DFT results

Sc2CuGa3 (P3m1) by hybrid DFT (HSE06) → theoretical band-gap energy 0.00 eV
Rb2CdPb (Cmcm) by revPBE0 → theoretical max. energy gap near E_F 0.505 eV, theoretical occupied-unoccupied gap 0.505 eV
CaMo2O4 (Imma), chromium substitutional on molybdenum, 1-in-8 replacement by rev-vdW-DF2 → cell spin magnetic moment 0.000 μ_B, maximum atom-resolved spin moment 2.632 μ_B
Sb4O5Br2 (P21/c) by hybrid DFT (HSE06) → theoretical max. energy gap near E_F 3.250 eV, theoretical occupied-unoccupied gap 3.250 eV [measured: band gap = 3.4 eV (powder, UV-vis absorption edge)]
CrSeI (Pmmn), two-dimensional crystal, 3-layer slab by rVV10 → maximum atom-resolved spin moment 2.950 μ_B
GeAsF5 (P1) by SCAN (remark: doubtful) → reciprocal of the direction-averaged inverse hole effective mass 2.565 m_e
Y5SiSe5 (C2/m), (100) surface, 12.1 Å film by hybrid DFT (HSE06) (remark: doubtful) → WF 3.25 eV
Al2AsSb (Pmm2), neutral hydrogen interstitial, calculated in a cell of 48 atoms by hybrid DFT (HSE06) → theoretical max. energy gap near E_F 0.868 eV, theoretical occupied-unoccupied gap 0.000 eV
Sc2AlSi2 (P4/mbm), (100) surface, 13.1 Å film by DFT (LDA) → DOS near E_F (about ±0.2 eV) 0.483 states/eV per atom
TiMnRh2(110) surface (P4/mmm), 8.7 Å thick film by DFT-PBEsol → γ_surf 2.12 J/m2
Cd3ZnS4 (R3m), (11-20) surface, 10.1 Å film by DFT (r2SCAN) → γ_surf 0.43 J/m2
Ca5Se4Te(001) surface (I4/m), 6.0 Å thick film by DFT-PBEsol → electron affinity 2.75 eV
Mg3S2Se (Immm), tellurium substitutional on sulfur, 1-in-18 replacement by RS-DDH → theoretical max. energy gap near E_F 3.309 eV, theoretical occupied-unoccupied gap 3.309 eV
AgBO2 (silver metaborate) (I-42d), (110) surface, 8.2 Å thick film by DFT (LDA) → theoretical minimum vertical band gap 1.413 eV
TlNi3O6(100) surface (C2/m), 9.4 Å thick film by hybrid DFT (HSE06) (remark: doubtful) → theoretical band-gap energy 1.36 eV
ScPt5Zn4 (P4/mmm), (110) surface, 6.1 Å film by vdW-DF-C09 (remark: doubtful) → DOS near E_F (about ±0.2 eV) 0.373 states/eV per atom
RbBC4N4 (rubidium tetracyanoborate) (I41/a), neutral carbon antisite on the boron site, supercell size: 40 atoms, reference: pure elements by vdW-DF-cx (remark: doubtful: it includes the strain energy of another functional's geometry) → E_f 4.96 eV
Ti2Pt2S3Se5 (Pm), neutral platinum vacancy (site 2 of 2), supercell size: 24 atoms, reference: pure elements by r2SCAN+D3(BJ) → E_f 4.01 eV
ScPt2In(110) surface (P4/mmm), 12.1 Å thick film by DFT-PBEsol → γ_surf 1.02 J/m2
ReFeP, (010) film, about 8 Å thick, with Co for the outermost Fe by PBEsol+DMFT → largest lasting magnetic moment of any d shell in the paramagnetic regime 0.231 μ_B, maximum short-time (τ = 0) d-shell moment 1.670 μ_B, quasi-particle mass in units of the bare band mass 1.243
1T-hafnium disulphide, gold substitutional on hafnium, 1-in-9 replacement by r2SCAN+rVV10 → cell spin magnetic moment 1 μ_B, maximum atom-resolved spin moment 0.227 μ_B
corundum-type titanium sesquioxide (R-3c) by PBEsol+DMFT → largest lasting magnetic moment of any d shell in the paramagnetic regime 0.147 μ_B, maximum short-time (τ = 0) d-shell moment 1.329 μ_B
HfRhP (P31m) by v2-sregTM → DOS near E_F (about ±0.4 eV) 0.468 states/eV per atom
Sn2PtS6 (R-3) by r2SCAN+rVV10 (remark: doubtful: it includes the strain energy of another functional's geometry) → heat of formation -0.60 eV/atom